Simulation summary

orthorhombic V2RuPt (space group Pmmm), (2+2) SL by SevenNet-l3i5 (machine-learned potential) → E_f -0.35 eV/atom
cubic Cr2As (space group Fm-3m) by HSE (remark: not the ground state) → magnetization M 2.27 μB/atom
monoclinic ZrSnS2TeSe (space group Pm), (1+1) SL by rVV10 → D(E) averaged from about 0.4 eV below to about 0.4 eV above EF 0.273 states/eV per atom
tetragonal TaNbCo (space group P4/mbm), (1+1) SL by GGA-PBEsol → calculated band-gap energy 0.00 eV
Gd2SbO2 (space group I4/mmm) by HSE → D(E) averaged from about 0.4 eV below to about 0.4 eV above EF 0.122 states/eV per atom, DOS spin polarization near EF -0.99 %, maximum local spin moment 6.930 μB
monoclinic CrWMn2O8 (space group C2/m), (2+2) SL by r²SCAN → magnetization M 0.83 μB/atom
PtPdGe (space group P4/nmm) by r²SCAN → D_calc 13.02 g/cm3, mean NN distance 2.443 Å, a 3.862 Å, c lattice constant 6.399 Å, average bond length from Ge to its 9 closest atoms 2.649 Å
Sc4Ru2LiCu (space group P4/nmm), 2 + 2 superlattice by HSE → atomic volume 16.9 A^3/atom
tetragonal MnCo3 (space group P4/mmm) by GGA-PBEsol → E_f 0.10 eV/atom
tetragonal UCo2Ni2Sn (space group P-4m2), (2+2) SL by GGA-PBEsol → magnetization M 0.03 μB/atom
cubic Hf6PtPd (space group Pm-3) by r²SCAN-L (remark: doubtful: it includes the strain energy of another functional's geometry) → E_f -0.35 eV/atom
AgAuGa2S4 (space group P2221), 2 + 2 superlattice by GGA-PBEsol → atomic volume 21.2 A^3/atom
cubic Fe3Si (triiron silicide) (space group Pm-3n) by HSE → D(E) averaged from about 0.4 eV below to about 0.4 eV above EF 0.272 states/eV per atom, DOS spin polarization near EF -45.62 %, maximum local spin moment 3.011 μB [measured: Fe3Si (DO3 ordered, Fm-3m): ordered moment 1.35 μB (for Fe, polarized neutron diffraction)]
monoclinic TaNbGaC (space group Pc), (2+2) SL by r²SCAN → D_calc 10.32 g/cm3, mean NN distance 2.333 Å, a 7.085 Å, b 6.207 Å, c lattice constant 5.379 Å, lattice angle β of the conventional cell 104.7 °
NbPt2 (space group Immm) by rMS-RPBEl → D(E) averaged from about 0.4 eV below to about 0.4 eV above EF 0.544 states/eV per atom
cubic CoPt3 (space group Pm-3m) by r²SCAN → calculated band-gap energy 0.00 eV